First-principles data

With DFT-PBEsol, we obtain for ordered InGa0.5Al0.5S3 (space group R3) a cell parameter a of 6.310 Å and a lattice parameter c of 17.12 Å.
With r2SCAN+D4, we obtain for a freestanding sheet of delta-gallium selenide (2 layers) a calculated minimum direct band gap of 1.972 eV. Experimentally, GaSe (P63mc) has a band gap of 3.5 eV (film, 1 layer, 77 K, scanning tunnelling spectroscopy).
Calculations on a (110)-oriented europium monoxide surface (space group Fm-3m) (3.5 Å film) with DFT-PBEsol yield a net magnetic moment μ of 3.47 μ_B/atom.
Calculations on Fe2NiPt (space group C2/m) with PET-OMat-S (machine-learned potential) yield a shear modulus (VRH average) of 77.49 GPa, a Hill Young's modulus EH of 201.3 GPa, a ν_VRH of 0.299, a polycrystalline longitudinal sound velocity of 4.756 km/s, a transverse acoustic velocity vT in polycrystalline form of 2.546 km/s and a Debye temperature from elastic constants of 362.9 K.